Calculated properties

[r2SCAN+U] Li3CrF6 (P-4n2): volume = 9.8 A^3/atom
[DFT-r2SCAN] Cr7Se9Cl3 (P1): formation energy from the elements = -0.95 eV/atom
[DFT-r2SCAN] CsKTlGa2 (I4/mmm): total magnetic moment per atom = 0.00 μ_B/atom
[DFT-r2SCAN] YNiPdSn (F-43m): volume = 18.1 A^3/atom
[an optimally tuned hybrid (PBE-based, with a spin-orbit correction)] monoclinic HfO2 (P21/c): calculated difference between the minimum direct gap and the fundamental gap with the optimally tuned hybrid functional = 0.08 eV
[DFT-HSE06] NaAlSe2 (I-42d): volume = 26.6 A^3/atom [expt.: NaAlSe2 (C2/c): volume 24.88 Å³/atom (diffraction)]
[r2SCAN+rVV10] lithium hydrogen selenide (P4/nmm): total magnetic moment per atom = 0.00 μ_B/atom
[DFT-r2SCAN] LuNi4InSi (F-43m): formation energy from the elements = 0.17 eV/atom
[DFT-r2SCAN] α-CsSO2F (Pnma): volume = 21.1 A^3/atom
[DFT-r2SCAN] sodium tantalate (Im-3): modulus of elasticity in shear = 91.4 GPa, E = 227 GPa
[r2SCAN+rVV10] KOH·2H2O (Imma): volume = 8.7 A^3/atom
[an optimally tuned hybrid (PBE-based)] K2NiF4-type K2MgF4: calculated difference between the minimum direct gap and the fundamental gap with the optimally tuned hybrid functional = 0.16 eV, tuned percentage of short-range HF exchange = 46.2 %, Wannier function spread (tuning orbital) = 0.68 Å²
[r2SCAN+rVV10] Cu2TcCl6 (R-3): formation energy from the elements = -0.89 eV/atom
[HSEsol] NaLiTe (Pnma): total magnetic moment per atom = 0.00 μ_B/atom
[DFT-r2SCAN] Tl2SrMoO5 (I4mm): theoretical density = 6.94 g/cm³, energy above the convex hull of competing phases = 120 meV/atom, cohesive energy = 4.81 eV/atom
[r2SCAN+rVV10] Bi2Cu2O5Br (P4/mmm): volume = 15.4 A^3/atom